Task: estimate the DFT-r2SCAN result for CuGa4AlTe8 (P-42m) (-1.5% uniaxial strain along [001]).
Answer: onset of strong absorption (10 per μm) 1.732 eV, reflectance at 589 nm 32.36 %, refractive index at 589 nm 3.494, extinction coefficient at 589 nm 0.682, refractive index at 193 nm 1.503 and extinction coefficient at 193 nm 2.307

Task: estimate the SevenNet-l3i5 (machine-learned potential) result for Ba₂Zn₂GeSn (P6̄m2).
Answer: bulk modulus 36 GPa

Task: estimate the MS0 result for ReNiSn (P4̄3m) (at 15 GPa).
Answer: density of states within about 0.4 eV of the Fermi level 0.812 states/eV per atom, spin polarisation near the Fermi level 4.22 % and largest spin moment on one atom 0.316 μB

Q: What does TASK give for CsTlPdSe₂ (Imm2)?
A: The mean electron mass is 0.67 electron masses.

Task: estimate the HSE06+D3 result for C₁₂H₄F₄Cl₂O₂ (P1̄).
Answer: lattice constant a 5.803 Å, lattice constant b 5.760 Å, lattice constant c 9.510 Å, density 1.750 g/cm³ and mean distance to the nearest neighbour 1.267 Å

Q: What does DD-r2SCANH give for NaLaHf₂O₆ (R3)?
A: The computed band gap is 6.66 eV.

Task: estimate the HSE06+D3 result for γ-GaSe (R3m) (uniaxially strained by +2.4% along [11̄00]).
Answer: lattice constant a 3.822 Å, lattice constant c 24.30 Å, density 4.891 g/cm³, mean distance to the nearest neighbour 2.456 Å, shortest distance from Se to its first shell of neighbours 2.461 Å and longest distance from Se to its first shell of neighbours 2.480 Å
Experimentally, unstrained GaSe (hexagonal, P63/mmc) has a density of 5.03 g/cm³. Experimentally, unstrained GaSe (γ, R3m) has a = 3.755, c = 23.92 Å.

Task: estimate the rVV10 result for C₄H₉Cl₂F₃O₃PTeSb (P2₁/c) (remark: without LO-TO splitting).
Answer: top optical phonon 3081 cm⁻¹

Q: What does r2SCAN+D3(BJ)-ATM give for C₂H₆Br₂SSe (P2₁/c)?
A: The computed smallest direct gap is 2.544 eV.

Task: estimate the DFT-PBEsol result for RbFeF₆ (R3̄m) (parallel (FM) spin order).
Answer: net moment 0.38 μB per atom

Task: estimate the DFT-HSE06 result for Pt₂CuAl₄ (C2/m).
Answer: computed band gap 0.00 eV

Task: estimate the DFT-PBEsol result for 2H-WSe2 (P63/mmc) (+2.25% shear strain between [1-100] and [11-20]).
Answer: computed smallest direct gap 1.475 eV
As measured, unstrained WSe2 (P63/mmc) has a smallest direct gap of 1.62 eV (300 K, piezoreflectance).